Calculated properties

## cubic PtAlSn (space group F-43m)
r2SCAN results
lowest optical phonon at the zone centre (negative if imaginary): 166.3 cm⁻¹
electron-phonon coupling constant λ: 0.420
electrons' mean free path at 300 K: 13.09 nm

## rhombohedral LiRuF6 (space group R-3)
SevenNet-l3i5 (machine-learned potential) results
lowest optical phonon at the zone centre (negative if imaginary): 33.79 cm⁻¹

## monoclinic Hg2Br3I (space group Cm), at 1 GPa
SevenNet-l3i5+D3(BJ) (machine-learned potential) results
lowest optical phonon at the zone centre (negative if imaginary): 17.58 cm⁻¹

## tetragonal HfZr3C4 (space group I4/mmm)
PBEsol results
lowest optical phonon at the zone centre (negative if imaginary): 181.0 cm⁻¹

## tetragonal CaFe2Al3 (space group P4/mmm)
SevenNet-0 (machine-learned potential) results
lowest optical phonon at the zone centre (negative if imaginary): 109.6 cm⁻¹

## Ga5N3As2 (space group R3m), at 7.5 GPa
r2SCAN results
lowest optical phonon at the zone centre (negative if imaginary): 43.68 cm⁻¹

## cubic Sr3SbBr3 (space group Pm-3m)
PET-OMAD-S+D3(BJ) (machine-learned potential) results
lowest optical phonon at the zone centre (negative if imaginary): 34.96 cm⁻¹
mean lattice thermal conductivity at 300 K: 1.964 W/(m K)
mean lattice thermal conductivity at 300 K with a single isotope of each element: 1.973 W/(m K)

## rhombohedral Y2SnS (space group R-3m)
HSE06 results
lowest optical phonon at the zone centre (negative if imaginary): 99.29 cm⁻¹

## Heusler ZrNi2In (space group Fm-3m)
HSE06 results
lowest optical phonon at the zone centre (negative if imaginary): 78.96 cm⁻¹

## Ba3P2O8 (space group R-3m), +2.25% shear strain between [1-100] and [11-20]
PBEsol results
lowest optical phonon at the zone centre (negative if imaginary): 56.86 cm⁻¹
mean electronic relative permittivity: 3.383
long-wavelength refractive index (mean over directions): 1.839
lab value: unstrained Ba3P2O8 (R-3m): refractive index 1.514 (at 589 nm, least principal value)

## Zr3NbAg2 (space group P4/mmm)
PBEsol results
lowest optical phonon at the zone centre (negative if imaginary): 72.96 cm⁻¹
resistivity from phonons at 300 K (in the basal plane): 42.71 μΩ cm
resistivity from phonons at 300 K (along c): 70.23 μΩ cm
electron-phonon coupling constant λ: 0.757
electrons' mean free path at 300 K: 2.480 nm

## orthorhombic cadmium hafnate (space group Cmcm), on the lattice of CaHfO3
HSE06 results
lowest optical phonon at the zone centre (negative if imaginary): 36.94 cm⁻¹

## orthorhombic InGa3Al2N6 (space group Pmm2)
r2SCAN results
lowest optical phonon at the zone centre (negative if imaginary): 97.57 cm⁻¹
mean lattice thermal conductivity at 300 K: 63.21 W/(m K)
mean lattice thermal conductivity at 300 K with a single isotope of each element: 65.89 W/(m K)

## tetragonal tungsten digermanide (space group I4/mmm), -2% biaxial strain in the (001) plane
PBEsol results
lowest optical phonon at the zone centre (negative if imaginary): 183.4 cm⁻¹

## cubic ZrTiZn4 (space group F-43m), +2.25% biaxial strain in the (001) plane
r2SCAN results
lowest optical phonon at the zone centre (negative if imaginary): 101.5 cm⁻¹

## Ti3NiN (space group Cmcm)
PET-OMat-S (machine-learned potential) results
lowest optical phonon at the zone centre (negative if imaginary): 127.0 cm⁻¹

## cubic TiIr7 (space group Fm-3m), -2% biaxial strain in the (001) plane
PET-OMat-S (machine-learned potential) results
lowest optical phonon at the zone centre (negative if imaginary): 93.88 cm⁻¹

## Fr2AgAsCl6 (space group Fm-3m), +2.4% biaxial strain in the (001) plane
r2SCAN results
lowest optical phonon at the zone centre (negative if imaginary): 29.71 cm⁻¹
mean electronic relative permittivity: 4.375
long-wavelength refractive index (mean over directions): 2.092
birefringence (extraordinary less ordinary index): 0.079

## alpha-cadmium diphosphide
r2SCAN+D3(BJ) results
lowest optical phonon at the zone centre (negative if imaginary): 56.88 cm⁻¹
mean electronic relative permittivity: 8.761
long-wavelength refractive index (mean over directions): 2.960
lab value: CdP2 (P43212): refractive index 3.422 (single crystal, at 632.8 nm, in the basal plane, 293 K); CdP2 (tetragonal): electronic permittivity 7.7 (single crystal, along c, 300 K, infrared reflectivity oscillator fit)

## monoclinic LaGaSe2 (space group P2_1), +3% biaxial strain in the (001) plane
r2SCAN results
lowest optical phonon at the zone centre (negative if imaginary): 62.90 cm⁻¹

## rhombohedral Al7P3AsSb3 (space group R3m)
r2SCAN results
lowest optical phonon at the zone centre (negative if imaginary): 37.01 cm⁻¹
mean lattice thermal conductivity at 300 K: 25.82 W/(m K)
lattice thermal conductivity across the c axis at 300 K: 32.18 W/(m K)
lattice thermal conductivity along the c axis at 300 K: 13.10 W/(m K)
mean lattice thermal conductivity at 300 K with a single isotope of each element: 26.12 W/(m K)

## cubic Ti3Sn (space group Pm-3m), -0.5% uniaxial strain along [111]
vdW-DF-cx results
lowest optical phonon at the zone centre (negative if imaginary): 164.5 cm⁻¹

## triclinic BeAg2GeTe3Se (space group P1)
PET-OMAD-S (machine-learned potential) results
lowest optical phonon at the zone centre (negative if imaginary): 28.04 cm⁻¹

## trigonal InAl2N3 (space group P-3m1), at 3 GPa
r2SCAN results
lowest optical phonon at the zone centre (negative if imaginary): 164.0 cm⁻¹
mean lattice thermal conductivity at 300 K: 17.42 W/(m K)
lattice thermal conductivity across the c axis at 300 K: 18.41 W/(m K)
lattice thermal conductivity along the c axis at 300 K: 15.43 W/(m K)
mean lattice thermal conductivity at 300 K with a single isotope of each element: 17.44 W/(m K)